Q: What does PET-OMAD-S (machine-learned potential) give for Sn₃Se₂Te in No. 36 (remark: doubtful: it includes the strain energy of another functional's geometry)?
A: The enthalpy of formation is -0.3 eV atom⁻¹.

Q: What does DFT-LDA give for UPSe in No. 129 (+2.4% uniaxial strain along [001])?
A: The magnetization M is 0.7 Bohr magnetons per atom.
In the lab, unstrained UPSe (I4/mmm) shows a saturation moment per atom of 0.3433 μB (5 K, spontaneous moment from easy-axis magnetisation).

Task: estimate the GGA-PBEsol result for FeHfF6 in R-3.
Answer: DOS within ~0.2 eV of EF 0.930 states/eV per atom, spin polarisation near the Fermi level -100 % and largest atomic spin magnetic moment 3.599 μ_B

Q: What does DD-r²SCANH give for ordered In₀.₅Al₁.₅S₀.₅Te₂.₅ in No. 8 (at 3 GPa)?
A: The computed minimum direct band gap is 1.313 eV.

Task: estimate the MS-PBEl result for KLa₂NbO₆ in No. 12 (remark: doubtful: it includes the strain energy of another functional's geometry).
Answer: enthalpy of formation -3.0 eV atom⁻¹

Task: estimate the r²SCAN result for TaCoNi₂ in No. 139.
Answer: DOS within ~0.2 eV of EF 1.190 states/eV per atom, mean magnitude of the group velocity on the Fermi surface 1.509 10⁵ m/s and relative energy E_rel (reference: Amm2 structure) 55.64 meV/atom

Q: What does r²SCAN+rVV10 give for carbon dioxide-III (at 4 GPa)?
A: The conduction-band effective mass is 1.18 mₑ.

Q: What does PET-OMAD-S (machine-learned potential) give for ordered LiIn₀.₅Al₀.₅Se₀.₇₅S₁.₂₅ in No. 1 (+1% biaxial strain in the (100) plane)?
A: The energy relative to the unstrained structure is 1.079 meV/atom and the direction-averaged in-plane stress σip (positive for tension) is 0.772 GPa.